Crystal & Symmetry & experiment & Method & Remark & net spin moment [μB/atom] \\
\hline
rhombohedral Cu3 Ti1 Zr2 & R$\bar{3}$m & - & r2SCAN meta-GGA & the magnetic order is undecided & 0.1 \\
rhombohedral silver chromium diselenide & R3m & saturation moment per atom 0.7 μB (hexagonal delafossite-type, polar R3m, single crystal, in a saturating field, pulsed-field magnetization) & r2SCAN meta-GGA & - & 0.0 \\
rhombohedral perovskite potassium niobate & - & - & r2SCAN meta-GGA & - & 0.0 \\
tetragonal Ba1 Fe2 Se4 & I4/m & - & r2SCAN meta-GGA & - & 0.0 \\
hexagonal Hf3 Ni1 Te2 Zr3 & P$\bar{6}$2m & - & r2SCAN meta-GGA & - & 0.0 \\
hexagonal Cs1 Nb3 O12 Se1 Te1 & P6$_{3}$ & - & r2SCAN meta-GGA & - & 0.0 \\
rhombohedral Ge2 O3 Sr3 Te3 & R3m & - & r²SCAN+rVV10 & - & 0.0 \\
hexagonal Hg3 K1 Li2 & P6/mmm & - & r2SCAN meta-GGA & - & 0.0 \\
monoclinic niobium triselenide & P2$_{1}$/m & - & r²SCAN+rVV10 & - & 0.0 \\
hexagonal Al2 Li3 & P6$_{3}$/mmc & - & r²SCAN+rVV10 & - & 0.0 \\
rhombohedral Ac1 Ba1 Te2 & R$\bar{3}$m & - & r²SCAN+rVV10 & - & 0.0 \\
K2TiMoO6 & R3m & - & r2SCAN meta-GGA & - & 0.0 \\
wurtzite-kesterite Ag$_{2}$ZnSiS$_{4}$ & - & - & r²SCAN+rVV10 & - & 0.0 \\
VPd2 & Immm & - & r2SCAN meta-GGA & - & 0.0 \\
tetragonal As2 Ca1 Rh2 & I4/mmm & - & r2SCAN meta-GGA & the magnetic order is undecided & 0.0 \\
tetragonal Mo1 Ti1 & P4/nmm & - & r2SCAN meta-GGA & - & 0.4 \\
As2Se3 & P-3m1 & - & r²SCAN+rVV10 & - & 0.0 \\
phenakite-type Be$_{2}$GeO$_{4}$ & - & - & r2SCAN meta-GGA & - & 0.0 \\
trigonal Ba1 H1 In1 Pb1 & P3m1 & - & HSE06 hybrid DFT & - & 0.0 \\
monoclinic Li2 Lu1 S4 Sb1 & C2 & - & HSE06 hybrid DFT & - & 0.0 \\
rhombohedral K2 O6 Sb1 Ta1 & R3 & - & r2SCAN meta-GGA & - & 0.0 \\
hexagonal Hg1 Sr1 Zn1 & P6$_{3}$/mmc & - & r2SCAN meta-GGA & - & 0.0 \\
orthorhombic O3 Pd1 Sr2 & Immm & - & HSE06 hybrid DFT & - & 0.0 \\
monoclinic Al3 P1 S3 & Pm & - & optB86b-vdW & - & 0.0 \\